Simulation summary

Within r2SCAN, Ag$_{3}$As (space group Pmmn) (remark: without LO-TO splitting) is found to have a highest Γ-point phonon frequency of 147 cm^-1. Within MACE-MPA-0 (machine-learned potential), Cs4OBrI (space group I4mm) (remark: without LO-TO splitting) is found to have a highest Γ-point phonon frequency of 196 cm^-1. Fr$_{2}$GeCl$_{4}$ (space group I4/mmm) was studied in r2SCAN (remark: without LO-TO splitting), where its highest Γ-point phonon frequency equals 184 cm^-1. Within PBEsol, ordered Na$_{0.5}$Li$_{1.5}$BF$_{5}$ (space group C2/m) (+0.5% equibiaxial strain in (001)) (remark: without LO-TO splitting) is found to have a highest Γ-point phonon frequency of 1072 cm^-1. Within r2SCAN, PdNiO$_{2}$ (space group R$\bar{3}$m) (-0.5% equibiaxial strain in (0001)) (remark: without LO-TO splitting) is found to have a highest Γ-point phonon frequency of 628 cm^-1. Within PBEsol, K$_{2}$CsNbO$_{4}$ (space group I$\bar{4}$) (remark: without LO-TO splitting) is found to have a highest Γ-point phonon frequency of 798 cm^-1. ScCuSe$_{2}$ (space group R$\bar{3}$m) was studied in PET-OMat-S (machine-learned potential) (remark: without LO-TO splitting), where its highest Γ-point phonon frequency equals 315 cm^-1. Within PBEsol, AgCuCdSnSeS$_{3}$ (space group P1) (+1.5% equibiaxial strain in (010)) (remark: without LO-TO splitting) is found to have a highest Γ-point phonon frequency of 305 cm^-1. Within PBEsol, ordered Mg$_{0.2}$Cd$_{0.4}$Hg$_{0.4}$S (space group R3m) (remark: without LO-TO splitting) is found to have a highest Γ-point phonon frequency of 354 cm^-1. Within HSE06+D3(BJ), PdPtSn$_{2}$S$_{8}$ (space group P$\bar{1}$) (+1.2% equibiaxial strain in (100)) (remark: without LO-TO splitting) is found to have a highest Γ-point phonon frequency of 357 cm^-1. HgZn$_{2}$SeTe$_{2}$ (space group Imm2) was studied in HISS (remark: without LO-TO splitting), where its highest Γ-point phonon frequency equals 202 cm^-1. ordered Ta$_{0.5}$Nb$_{0.5}$CuSi$_{2}$ (space group P4mm) was studied in PET-OMAD-S (machine-learned potential) (remark: without LO-TO splitting), where its highest Γ-point phonon frequency equals 374 cm^-1. Within PET-MAD-S 1.6 (machine-learned potential), TaNbCuAl$_{3}$ (space group R3m) (+1% uniaxial strain parallel to [1$\bar{1}$00]) (remark: without LO-TO splitting) is found to have a highest Γ-point phonon frequency of 535 cm^-1. Within PBEsol, Na$_{2}$PdC$_{2}$ (space group P$\bar{3}$m1) (-2.4% uniaxial strain parallel to [0001]) (remark: without LO-TO splitting) is found to have a highest Γ-point phonon frequency of 1920 cm^-1. Measurements on unstrained Na2PdC2 (P-3m1) find a highest zone-centre phonon of 1862 cm⁻¹ (powder, Raman). 3R-NbS2 (space group R3m) was studied in GFN1-xTB (tight binding) (remark: doubtful: it relaxed to a cell whose proportions differ from the given one's by over 8%; without LO-TO splitting), where its highest Γ-point phonon frequency equals 341 cm^-1. When NbS2 (R3m) is measured, the highest zone-centre phonon is 450 cm⁻¹ (3-layer polytype, Raman spectroscopy). Within SOGGA, MgGa2S4 (space group P-42m) (remark: without LO-TO splitting) is found to have a highest Γ-point phonon frequency of 361 cm^-1. ordered Zr$_{2}$In$_{0.5}$Al$_{0.5}$ (space group P$\bar{6}$m2) was studied in MACE-MPA-0 (machine-learned potential) (remark: without LO-TO splitting), where its highest Γ-point phonon frequency equals 256 cm^-1. 2-MnP4 (space group P-1) (+1% biaxial strain in the (010) plane) was studied in PBEsol (remark: without LO-TO splitting), where its highest Γ-point phonon frequency equals 526 cm^-1. LuCu$_{4}$In (space group F$\bar{4}$3m) (+3.6% equibiaxial strain in (001)) was studied in PET-MAD-S 1.6 (machine-learned potential) (remark: without LO-TO splitting), where its highest Γ-point phonon frequency equals 262 cm^-1. Ca$_{4}$YScS$_{6}$ (space group C2/m) (lattice fixed to that of Ca$_{4}$YScSe$_{6}$) was studied in PBEsol (remark: without LO-TO splitting), where its highest Γ-point phonon frequency equals 245 cm^-1. TiSiO4 (space group I-4m2) was studied in rigid-ion Morse (force field) (remark: without LO-TO splitting), where its highest Γ-point phonon frequency equals 851 cm^-1. Within r2SCAN, Ag$_{3}$AsSe$_{4}$ (space group P$\bar{4}$3m) (remark: without LO-TO splitting) is found to have a highest Γ-point phonon frequency of 234 cm^-1. Within PET-MAD-S 1.6 (machine-learned potential), ScTi2N3 (space group P-3m1) (remark: without LO-TO splitting) is found to have a highest Γ-point phonon frequency of 581 cm^-1. Within PBEsol, YTeF (space group P63mc) (on the lattice of YSeF) (remark: without LO-TO splitting) is found to have a highest Γ-point phonon frequency of 313 cm^-1. Within r2SCAN, ordered Cd$_{0.4}$Zn$_{0.6}$S$_{0.4}$Se$_{0.6}$ (space group R3m) (remark: without LO-TO splitting) is found to have a highest Γ-point phonon frequency of 324 cm^-1. Within MACE-MPA-0 (machine-learned potential), In$_{2}$Sb (space group P6$_{3}$/mmc) (remark: without LO-TO splitting) is found to have a highest Γ-point phonon frequency of 97 cm^-1. FrBa$_{2}$F$_{5}$ (space group I4/mmm) was studied in PBEsol (remark: without LO-TO splitting), where its highest Γ-point phonon frequency equals 328 cm^-1. Within HSE06, Hf$_{2}$ZnN (space group R$\bar{3}$m) (remark: without LO-TO splitting) is found to have a highest Γ-point phonon frequency of 543 cm^-1. Zr$_{2}$TiAu (space group P4/mmm) (-0.8% equibiaxial strain in (100)) was studied in r2SCAN (remark: without LO-TO splitting), where its highest Γ-point phonon frequency equals 244 cm^-1. Bi$_{2}$Si$_{2}$O$_{7}$ (space group C2/m) (P = 12 GPa) was studied in r2SCAN+D3(BJ)-ATM (remark: without LO-TO splitting), where its highest Γ-point phonon frequency equals 1013 cm^-1. ScBiS$_{3}$ (space group R3c) (+1.6% uniaxial strain parallel to [1$\bar{1}$00]) was studied in PET-OMAD-S (machine-learned potential) (remark: without LO-TO splitting), where its highest Γ-point phonon frequency equals 329 cm^-1. Within HSE06, ordered Sn$_{0.375}$Si$_{0.625}$ (space group I$\bar{4}$2m) (remark: without LO-TO splitting) is found to have a highest Γ-point phonon frequency of 463 cm^-1.